Simulation summary

PET-OMAD-S (machine-learned potential) predicts that SiGe (Cc) has a cell volume per atom of 21.2 Å^3/atom.
PBEsol gives rhombohedral BaTiO₃ (R3m, #160) (-1.5% isotropic strain within the (0001) plane) a cell volume per atom of 12.5 Å^3/atom. In the lab, unstrained BaTiO3 (R3m) shows a volume of 12.84 Å³/atom (diffraction).
PBE gives TiPdSi2 (P21/m) (-1.6% biaxial strain in the (100) plane) a cell volume per atom of 15.0 Å^3/atom.
PET-OMat-S+D3(BJ) (machine-learned potential) gives ordered Sc₀.₂₅In₀.₇₅N (Cm, #8) (+1.6% isotropic strain within the (001) plane) a cell volume per atom of 15.6 Å^3/atom.
r2SCAN gives GaBNSb (Pmn2₁, #31) a cell volume per atom of 14.8 Å^3/atom.
MACE-MPA-0 (machine-learned potential) predicts that rutile VO₂ (-1.2% isotropic strain within the (001) plane) (remark: doubtful: it relaxed to a cell whose proportions differ from the given one's by over 8%) has a cell volume per atom of 10.2 Å^3/atom. In experiments on unstrained VO2 (P42/mnm), the volume is 9.77 Å³/atom (diffraction).
PBEsol gives MnWSb₂ (manganese tungsten antimonide) (P3̄m1, #164) (at 6 GPa) a cell volume per atom of 17.6 Å^3/atom.
PBE gives CuO (copper oxide) (P4₂/mmc, #131) (uniaxially strained by +1% along [100]) a cell volume per atom of 11.3 Å^3/atom. In experiments on unstrained CuO (C2/c), the volume is 10.13 Å³/atom (diffraction).
rev-vdW-DF2 predicts that BiSbTe₃ (P3m1, #156) (uniaxially strained by +1.5% along [112̄0]) has a cell volume per atom of 33.8 Å^3/atom.
CHGNet 0.3.0 (machine-learned potential) gives MgCdZn4O6 (R3) a cell volume per atom of 13.1 Å^3/atom.
r2SCAN predicts that ordered Ba₀.₅Sr₀.₅NbO₃ (P4/mmm, #123) has a cell volume per atom of 13.5 Å^3/atom.
r2SCAN predicts that Ge₇SeTe₆ (R3, #146) (-1.2% isotropic strain within the (0001) plane) has a cell volume per atom of 27.2 Å^3/atom.
r2SCAN gives Si₄GeC₃ (P4̄3m, #215) a cell volume per atom of 12.7 Å^3/atom.
PBEsol gives Bi₂Se (bismuth selenide) (P3̄m1, #164) a cell volume per atom of 30.1 Å^3/atom.
GFN1-xTB (tight binding) predicts that ordered Si₀.₅Ge₀.₂₅Sn₀.₂₅ (R3m, #160) has a cell volume per atom of 24.6 Å^3/atom.
PET-OMat-S (machine-learned potential) predicts that TiSi (titanium silicide) (Cmmm, #65) (+1.5% isotropic strain within the (001) plane) has a cell volume per atom of 14.8 Å^3/atom.